{"compound": "1T-TaS₂", "method": "DFT (r2SCAN)", "remark": "doubtful: it includes the strain energy of another functional's geometry", "E_f [eV atom⁻¹]": -1.18, "experimental value": "TaS2 (phase not stated): formation enthalpy = -354 kJ/mol (298.15 K)"}
{"compound": "Na3As-type Rb₃As", "space_group": "P6₃/mmc", "method": "WC", "remark": "doubtful: it includes the strain energy of another functional's geometry", "E_f [eV atom⁻¹]": -0.41}
{"compound": "BeZnGe₂As₂P₂", "space_group": "C2", "method": "DFT (LDA)", "E_f [eV atom⁻¹]": -0.18}
{"compound": "Bi₂Se₃", "space_group": "Pnma", "method": "DFT (LDA)", "E_f [eV atom⁻¹]": -0.35, "experimental value": "Bi2Se3 (R-3m): formation enthalpy = -139 kJ/mol (at 298 K, by electromotive force measurements)"}
{"compound": "GaAlO3", "space_group": "Cm", "method": "DFT (PBE)", "remark": "doubtful: it includes the strain energy of another functional's geometry", "E_f [eV atom⁻¹]": -2.33}
{"compound": "ordered WS₁.₅Se₀.₅", "space_group": "Pmc2₁", "system": "two-dimensional (2D) nanosheet, 1 ML", "method": "rev-vdW-DF2", "remark": "doubtful: it includes the strain energy of another functional's geometry", "E_f [eV atom⁻¹]": -0.79}
{"compound": "SnCuO2", "space_group": "P4mm", "method": "PBE+D3(BJ)", "E_f [eV atom⁻¹]": -0.82}
{"compound": "PbSi2Ge3", "space_group": "Imm2", "method": "DFT (PBEsol)", "E_f [eV atom⁻¹]": 0.14}
{"compound": "ordered Sn₀.₇₅Si₀.₂₅O₂", "space_group": "R3̄", "method": "DFT (r2SCAN)", "remark": "doubtful: it includes the strain energy of another functional's geometry", "E_f [eV atom⁻¹]": -2.00}
{"compound": "HfO2", "space_group": "Pca21", "method": "rev-vdW-DF2", "remark": "doubtful: it includes the strain energy of another functional's geometry", "E_f [eV atom⁻¹]": -3.78, "experimental value": "HfO2 (monoclinic, P21/c): formation enthalpy = -1144.7 kJ/mol (298 K)"}
{"compound": "Mo₃Se₅S", "space_group": "Cm", "method": "PBE+D3(BJ)", "E_f [eV atom⁻¹]": -0.73}
{"compound": "alpha-PbO2-type GeO₂", "space_group": "Pbcn", "method": "SevenNet-0+D3(BJ) (machine-learned potential)", "E_f [eV atom⁻¹]": -1.73, "experimental value": "GeO2 (β, trigonal, P3121): formation enthalpy = -555 kJ/mol"}
{"compound": "Ag₃NbS₄", "space_group": "P4̄3m", "method": "PET-OMAD-S (machine-learned potential)", "E_f [eV atom⁻¹]": -0.47}
{"compound": "In₆Al", "space_group": "C2/m", "method": "PET-MAD-S 1.6 (machine-learned potential)", "E_f [eV atom⁻¹]": 0.06}
{"compound": "ScCu3In2O6", "space_group": "C2/m", "method": "MACE-MPA-0 (machine-learned potential)", "E_f [eV atom⁻¹]": -1.67}
{"compound": "Bi₃SbSeTe₅", "space_group": "Cm", "system": "two-dimensional (2D) nanosheet, 1 ML", "method": "optB88-vdW", "remark": "doubtful: it includes the strain energy of another functional's geometry", "E_f [eV atom⁻¹]": -0.14}
{"compound": "B₃As₂Sb", "space_group": "Imm2", "method": "DFT (LDA)", "E_f [eV atom⁻¹]": 0.14}
{"compound": "Hf₂ZrS₅Te", "space_group": "Cm", "method": "DFT (LDA)", "remark": "doubtful: it includes the strain energy of another functional's geometry", "E_f [eV atom⁻¹]": -1.64}
{"compound": "TiAgAl₂", "space_group": "P4/mmm", "method": "DFT (PBE)", "remark": "doubtful: it includes the strain energy of another functional's geometry", "E_f [eV atom⁻¹]": -0.25}
{"compound": "In2Ga3AlSb6", "space_group": "Cm", "method": "MACE-MPA-0+D3(BJ) (machine-learned potential)", "E_f [eV atom⁻¹]": -0.09}
{"compound": "SiGe", "space_group": "Pmma", "method": "DFT (r2SCAN)", "remark": "doubtful: it includes the strain energy of another functional's geometry", "E_f [eV atom⁻¹]": 0.02}
{"compound": "ZrTi₃S₇O", "space_group": "Cm", "method": "SevenNet-0+D3(BJ) (machine-learned potential)", "E_f [eV atom⁻¹]": -1.52}
{"compound": "WSiC₂", "space_group": "P6₃mc", "method": "DFT (PBE)", "E_f [eV atom⁻¹]": 0.28}
{"compound": "GeSb₂Se₂Te₂", "space_group": "R3m", "method": "DFT (PBE)", "remark": "doubtful: it includes the strain energy of another functional's geometry", "E_f [eV atom⁻¹]": -0.17}